Simulation summary

WC gives ScMnRhPt (F4̄3m) a magnetic moment of 1.2 μB per atom.
TM predicts that Mn₆GaSn₂Si₃ (Cmmm) has a magnetic moment of 0.8 μB per atom.
DFT (PBEsol) gives CoAu₂CuSn₂ (Immm) (uniaxial strain ∥ [100]: +0.75%) (remark: not the ground state) a magnetic moment of 0.1 μB per atom.
r2SCAN meta-GGA gives SrPdFeGe₂ (F222) a magnetic moment of 0.6 μB per atom.
DFT-LDA gives Sc₄HfTiIn₆ (I4/mmm) a magnetic moment of 0.0 μB per atom.
OFR2 predicts that Co₃V₂O₈ (cobalt orthovanadate) (P1̄) has a magnetic moment of 0.7 μB per atom.
r2SCAN meta-GGA gives Ru₂Cu₂Co (Immm) (at the lattice parameters of Ru₂Rh₂Co) a magnetic moment of 1.0 μB per atom.
HSE06 hybrid DFT predicts that NaFeO6Cl (P312) has a magnetic moment of 0.2 μB per atom.
r2SCAN+SOC predicts that Ba₂TiMnSe₆ (P3̄m1) (remark: not the ground state) has a magnetic moment of 0.3 μB per atom.
HSE06 hybrid DFT gives VMnAs (P4/nmm) a magnetic moment of 0.0 μB per atom.
PBEsol+SOC gives monoclinic Gd2O3 (C2/m) a magnetic moment of 2.8 μB per atom.
DFT (PBEsol) gives La2FeZnO6 (R-3) (at 5 GPa) a magnetic moment of 0.2 μB per atom.
DFT-LDA predicts that MgLaMn2Al (F222) has a magnetic moment of 0.4 μB per atom.
r2SCAN+rVV10 predicts that SrCoS₂O₈ (C2/m) has a magnetic moment of 0.2 μB per atom.
PBEsol+SOC predicts that TiCo₄Ga (F4̄3m) has a magnetic moment of 0.5 μB per atom.
r2SCAN-L gives cubic BaFeO3 (Pm-3m) (-1.2% biaxial strain in the (111) plane) a magnetic moment of 0.7 μB per atom. Measurements on unstrained BaFeO3 (cubic perovskite, Pm-3m) find a saturation moment per atom of 0.7 μB (powder, in a saturating field, magnetisation).
AM05+U gives Ba₃FeBi₂O₉ (P3̄m1) (pressurized to 3 GPa) a magnetic moment of 0.3 μB per atom.
DFT-LDA predicts that VRh₂Ga (Fm3̄m) has a magnetic moment of 0.3 μB per atom.
r2SCAN+SOC gives CrGa2 (P6/mmm) a magnetic moment of 1.1 μB per atom.
PBEsol+SOC gives CeAu₂Al (Fm3̄m) (at the lattice parameters of CeAu₂In) a magnetic moment of 0.1 μB per atom.
DFT-LDA predicts that HfRuCoZn (F4̄3m) (at the lattice parameters of HfRuCoAl) has a magnetic moment of 0.0 μB per atom.
DFT-LDA predicts that MgCdVO4 (Cm) has a magnetic moment of 0.1 μB per atom.
HISS predicts that ZrVBr₆ (P3̄1m) (pressurized to 1.5 GPa) has a magnetic moment of 0.0 μB per atom.
DFT (PBEsol) gives V₃Mn₆ZnCd₂ (Cmmm) (remark: doubtful) a magnetic moment of 0.8 μB per atom.
r2SCAN+SOC predicts that VCo (Pm-3m) has a magnetic moment of 1.0 μB per atom.
r2SCAN meta-GGA gives D03 Fe₃Ga a magnetic moment of 1.9 μB per atom.
DFT-LDA predicts that Cu₂NiSiSe₄ (Fmm2) has a magnetic moment of 0.0 μB per atom.
HSE12s predicts that NbCoGa₂ (P4/mmm) (-3% [100] uniaxial strain, lateral dimensions fixed) has a magnetic moment of 0.4 μB per atom.
DFT (PBEsol) predicts that MgVI₄ (R3̄m) has a magnetic moment of 0.5 μB per atom.
PBEsol+SOC gives LuScTi₄Co₆ (I4/mmm) (pressurized to 7.5 GPa) a magnetic moment of 0.2 μB per atom.
HSE06 hybrid DFT gives RbFeTe₂ (C2/c) a magnetic moment of 0.0 μB per atom.
r2SCAN meta-GGA gives BaSrCaFeSe6 (F-43m) a magnetic moment of 0.4 μB per atom.